Computed values

## Os$_3$NiSb$_3$As$_5$ (Pm), (001)-plane biaxial strain: -3%
PBE results
cell length a: 5.451 Å
b: 3.076 Å
lattice parameter c: 13.01 Å
calculated density: 10.43 g cm⁻³
average nearest-neighbour interatomic distance: 2.487 Å
min. As–1NN distance: 2.392 Å

## CsCl-type CsBr (Pm-3m), at 6 GPa
r²SCAN results
cell length a: 4.021 Å
calculated density: 5.437 g cm⁻³
average nearest-neighbour interatomic distance: 3.482 Å
min. Br–1NN distance: 3.482 Å
distance from bromine to the furthest atom in its first coordination sphere: 3.482 Å
ΔV/V: -19.68 %
experiment: CsBr (CsCl type, Pm-3m) at ambient pressure: a = 4.286 Å (298 K); CsBr (Pm-3m) at ambient pressure: density = 4.44 g/cm³ (Tl-activated scintillator)

## NbWS$_3$Se (P3m1), (0001)-plane biaxial strain: +1%
PBE+D3(BJ) results
cell length a: 3.282 Å
lattice parameter c: 12.16 Å
calculated density: 6.617 g cm⁻³
average nearest-neighbour interatomic distance: 2.462 Å
min. S–1NN distance: 2.435 Å
distance from sulfur to the furthest atom in its first coordination sphere: 2.444 Å

## SiGe (R3m), (0001)-plane biaxial strain: +2.4%
PBEsol results
cell length a: 8.044 Å
lattice parameter c: 9.537 Å
calculated density: 3.755 g cm⁻³
average nearest-neighbour interatomic distance: 2.410 Å
min. Ge–1NN distance: 2.411 Å
distance from germanium to the furthest atom in its first coordination sphere: 2.482 Å

## simple cubic Ge
PBE results
cell length a: 2.707 Å
calculated density: 6.078 g cm⁻³
average nearest-neighbour interatomic distance: 2.707 Å
experiment: Ge (Fd-3m): density = 5.323 g/cm³ (at STP)

## NaFe$_4$As$_{12}$ (Im$\bar{3}$)
PBE results
cell length a: 8.358 Å

## CoSb2 (Pnnm)
PBEsol results
cell length a: 5.546 Å
b: 6.329 Å
lattice parameter c: 3.346 Å
calculated density: 8.552 g cm⁻³
average nearest-neighbour interatomic distance: 2.516 Å
d$_{min}$(Co–any atom): 2.516 Å
experiment: CoSb2 (P21/c): density = 8.34 g/cm³ (300 K)

## Au2HgSn (P-6m2), at 0.5 GPa
LDA results
cell length a: 4.246 Å
lattice parameter c: 16.59 Å
calculated density: 13.71 g cm⁻³
average nearest-neighbour interatomic distance: 2.782 Å

## tetragonal TaRu, (110)-plane biaxial strain: -1%
PBEsol results
cell length a: 3.025 Å
lattice parameter c: 3.356 Å
calculated density: 15.26 g cm⁻³
average nearest-neighbour interatomic distance: 2.699 Å
min. Ru–1NN distance: 2.699 Å
distance from ruthenium to the furthest atom in its first coordination sphere: 3.356 Å
experiment: unstrained TaRu (L1_0, P4/mmm): density = 14.83 g/cm³; unstrained TaRu (P4/mmm): a = 3.053, c = 3.389 Å (diffraction)

## MnFePd$_3$Ni$_3$ (Amm2), (001)-plane biaxial strain: +1.5%
PBEsol results
cell length a: 3.737 Å
b: 7.557 Å
lattice parameter c: 7.187 Å
calculated density: 9.919 g cm⁻³
average nearest-neighbour interatomic distance: 2.548 Å
min. Ni–1NN distance: 2.536 Å

## tetragonal NaPdPSe4 (I4/mcm)
PBEsol results
cell length a: 7.458 Å
lattice parameter c: 12.99 Å
calculated density: 4.377 g cm⁻³
average nearest-neighbour interatomic distance: 2.391 Å
min. Pd–1NN distance: 2.443 Å
distance from palladium to the furthest atom in its first coordination sphere: 2.443 Å

## Ga$_3$AlN$_4$ (Pm), (001)-plane biaxial strain: -1.5%
PBE results
cell length a: 5.116 Å
b: 3.147 Å
lattice parameter c: 5.583 Å
calculated density: 5.397 g cm⁻³
average nearest-neighbour interatomic distance: 1.922 Å
min. Al–1NN distance: 1.893 Å

## CsRbCu$_2$Hf$_2$N$_4$ (I$\bar{4}$2m), (001)-plane biaxial strain: +1%
PBE results
cell length a: 5.407 Å
lattice parameter c: 13.50 Å
calculated density: 6.383 g cm⁻³
average nearest-neighbour interatomic distance: 2.301 Å
min. Cu–1NN distance: 2.095 Å
distance from copper to the furthest atom in its first coordination sphere: 2.179 Å

## FeNiB$_2$ (Pmc2$_1$), uniaxial [010] strain of -0.8%
PBEsol results
cell length a: 3.047 Å
b: 3.870 Å
lattice parameter c: 5.193 Å
calculated density: 7.384 g cm⁻³
average nearest-neighbour interatomic distance: 1.945 Å
min. B–1NN distance: 1.835 Å

## InAlO$_3$ (R32), uniaxial [1$\bar{1}$00] strain of +3%
PBEsol results
cell length a: 5.294 Å
lattice parameter c: 13.52 Å
calculated density: 5.888 g cm⁻³
average nearest-neighbour interatomic distance: 1.966 Å
min. O–1NN distance: 1.905 Å
distance from oxygen to the furthest atom in its first coordination sphere: 2.102 Å

## HfZrGe$_2$O$_8$ (I$\bar{4}$), (001)-plane biaxial strain: -0.8%
PBE results
cell length a: 4.873 Å
lattice parameter c: 10.72 Å
calculated density: 7.082 g cm⁻³
average nearest-neighbour interatomic distance: 1.855 Å
min. Hf–1NN distance: 2.130 Å
distance from hafnium to the furthest atom in its first coordination sphere: 2.284 Å